Simulation summary

| formula | space group | system | functional | calculated energy gap [eV] | experiment |
|---|---|---|---|---|---|
| YZrC2 | P4/mmm | at the lattice parameters of YZrN2 | HISS | 0.00 | - |
| Fr2RbH3 | I4/mmm | - | LDA+SOC | 1.60 | - |
| AlBN2 | Pmn21 | - | sX-LDA | 5.32 | - |
| antiperovskite Ca3SnO | - | - | r2SCAN0 | 1.14 | - |
| ScCuTe2 | P-421m | - | RS-DDH | 0.72 | - |
| Mg6SO3Se2 | P1 | - | B3PW91 | 3.13 | - |
| NaKSe | F-43m | - | hybrid DFT (HSE06) | 2.94 | - |
| antiperovskite Mg3NSb | - | - | MGGAC | 1.63 | Mg3NSb (Pm-3m): smallest direct gap 1.3 eV (film, 295 K, optical absorption onset) |
| PtRh2Cd | Cmmm | - | HSE03 | 0.00 | - |
| Hf2MoPt | P4/mmm | - | hybrid DFT (HSE06) | 0.00 | - |
| Sc3BiSeTe5 | Cm | - | HISS | 1.47 | - |
| Y3PdAg2 | C2/m | - | DFT (r2SCAN) | 0.00 | - |
| zinc-blende CdSe | - | (110) biaxial strain, ε = -1% | AM05 | 0.66 | unstrained CdSe (sphalerite, F-43m): band gap 1.7 eV (300 K, direct) |
| Pb4SnSe2Te3 | R3m | -4.5% biaxial strain in the (0001) plane, other dimensions held | optB86b-vdW | 0.00 | - |
| Mo2SnS6 | P-3m1 | - | hybrid DFT (HSE06) | 0.00 | - |
| Pb3HgTe4 | P4/mmm | - | DFT (PBEsol) | 0.00 | - |
| PbSi3Ge4 | R3m | - | DFT (r2SCAN) | 0.00 | - |
| SrNiF6 | R-3m | at 12 GPa | hybrid DFT (HSE06) | 4.06 | - |
| orthorhombic perovskite YInO3 | - | (010) biaxial strain, ε = -0.8% | hybrid DFT (HSE06) | 4.33 | unstrained YInO3 (P63cm): band gap 3.8 eV (powder, diffuse reflectance edge) |
| α-NaFeO2-type SrHfN2 | R-3m | - | hybrid DFT (HSE06) | 1.18 | - |
| ZrIr2As2 | I4/mmm | on the lattice of ZrCo2As2 | TPSS | 0.00 | - |
| InAl2N3 | P-3m1 | +2% uniaxial strain along [1-100] | B3LYP | 4.00 | - |
| Sr6Se3TeS2 | C2/m | - | WC | 2.04 | - |
| Au2N2C2SO | Pm | on the lattice of Ag2N2C2SO | r2SCAN+D3(BJ) | 1.91 | - |